Formula & Symmetry & Case & Method & V/N [Å³/atom] & expt. \\
\hline
rock-salt TiN & Fm-3m & -0.75% uniaxial strain along [110] & PET-OMAD-S (machine-learned potential) & 9.2 & unstrained TiN (Fm-3m): volume 9.49 Å³/atom (diffraction) \\
tetragonal SnCd$_3$Se$_3$Te & #99 & - & rVV10 & 26.5 & - \\
hexagonal Sr$_3$ReH$_7$ & #194 & uniaxially strained by -1.5% along [0001] & DFT-PBEsol & 14.9 & - \\
tetragonal InGa$_2$As$_2$Sb & #119 & - & DFT-r2SCAN & 26.7 & - \\